We ran r2SCAN meta-GGA on CaPd2P2 (I4/mmm) and found that its V/N is 16.7 Å³ per atom. We ran r2SCAN meta-GGA on K$_{2}$PdF$_{5}$ (P4/mmm, #123) and found that its calculated smallest direct gap is 1.08 eV. When a D022 VNi$_{3}$(111) slab (I4/mmm, #139) (NSP calculation) is calculated with r2SCAN meta-GGA, the surface formation energy is 2.85 J m⁻². When a MnBe$_{2}$(0001) slab (P6$_{3}$/mmc, #194) is calculated with r2SCAN meta-GGA, the surface formation energy is 2.62 J m⁻². When Zn$_{4}$TeSe$_{2}$S (I$\bar{4}$2m, #121) is calculated with r2SCAN meta-GGA, the volumetric mass density is 5.17 g/cm3, the decomposition energy (negative if stable) is 22 meV/atom and the cohesion energy is 2.81 eV/atom. When a CdAl$_{12}$O$_{19}$(10$\bar{1}$0) slab (P6$_{3}$/mmc, #194) is calculated with r²SCAN+rVV10, the surface formation energy is 2.33 J m⁻². When MgTi$_{2}$O$_{2}$(PO$_{4}$)$_{2}$ (P2$_{1}$/c, #14) is calculated with Boltzmann equation in r²SCAN+U, the κ$_{C}$/(κ$_{P}$ + κ$_{C}$) at T = 300 K (r2SCAN+U phonon BTE) is 10.75 %, the κ$_{L}$,max/κ$_{L}$,min at 300 K from the r²SCAN+U phonon BTE is 1.20, the lowest directional κ$_{L}$ at 300 K (r2SCAN+U, phonon BTE) is 5.41 W m-1 K-1, the average phonon linewidth-to-frequency ratio at 300 K from the Boltzmann transport equation with r2SCAN+U is 1.69 %, the average lattice thermal conductivity at 300 K from the Boltzmann transport equation with r2SCAN+U is 5.77 W m-1 K-1 and the average κ$_{lat}$ (r2SCAN+U, 300 K, grain size 20 nm) is 2.93 W m-1 K-1. We ran r²SCAN+rVV10 on ordered MgSe$_{0.75}$S$_{0.25}$ (R3m, #160) and found that its lowest optical phonon frequency ω$_{opt}$(Γ) is 44 cm⁻¹, its top of the phonon spectrum at Γ with the LO–TO correction applied is 396 cm⁻¹ and its mean infrared-active phonon frequency is 292 cm⁻¹. When rock-salt scandium monobismuthide (Fm$\bar{3}$m, #225) is calculated with Eliashberg theory (on r²SCAN's linear response, with PBEsol's spin-orbit correction), the r2SCAN electronic specific heat coefficient γ, including any spin-orbit correction is 0.92 mJ/(mol K²), the r2SCAN superconducting critical temperature from the anisotropic Eliashberg equations with any spin–orbit coupling (SOC) correction applied is 0.0 K, the electron-phonon coupling constant is 0.11, the isotropic Migdal–Eliashberg critical temperature is 0.0 K, the product λ⟨ω²⟩ of EPC constant and mean square phonon frequency in r2SCAN, with any SOC correction is 38 meV² and the logarithmic moment ω$_{log}$ of the Eliashberg spectral function at the r2SCAN level, after any spin-orbit correction is 14.6 meV. When Cu$_{2}$ZnGeTe$_{3}$S (Cm, #8) is calculated with r²SCANh, the calculated band-gap energy is 0.52 eV. We ran r2SCAN meta-GGA on Zr5Ge3 (P63/mcm) and found that its r2SCAN Drude scattering time τ of electrons at 300 K, including any SOC correction is 14.3 fs, its phonon contribution to the resistivity at 77 K from Ziman's formula with the r2SCAN functional and any spin-orbit coupling (SOC) correction is 6.45 micro-ohm cm, its plasma frequency (r2SCAN, with any SOC correction) is 2.79 eV, its (1/ρ)(dρ/dT) of the phonon-limited resistivity at 300 K in r2SCAN with any SOC correction is 0.365 % per K, its resistivity anisotropy ρ$_{max}$/ρ$_{min}$ is 2.13 and its phonon-limited electrical resistivity at 300 K in the lowest-resistivity direction is 28.50 micro-ohm cm. When a Ca$_{3}$ZnO(110) slab (I4/mcm, #140) is calculated with r2SCAN meta-GGA, the surface formation energy is 0.65 J m⁻². We ran r2SCAN meta-GGA on a Mg$_{2}$Ta$_{2}$O$_{7}$(021) slab (C2/m, #12) and found that its surface formation energy is 0.84 J m⁻². When BaC4O4 (I4/mcm) is calculated with r²SCAN+rVV10, the V/N is 13.7 Å³ per atom. In the lab, it shows a volume of 13.94 Å³/atom (diffraction). We ran strained cells' stresses (r²SCAN) on SnW$_{2}$O$_{8}$ (P2/c, #13) and found that its longitudinal elastic constant c$_{l}$ (input to AMSET) is 198 GPa. We ran DD-r²SCANH with spin-orbit coupling on Cu$_{2}$Al$_{2}$Te$_{3}$S (C2, #5) and found that its DD-r²SCANH direct–fundamental gap difference E$_{g}$,dir − E$_{g}$ is 0.00 eV.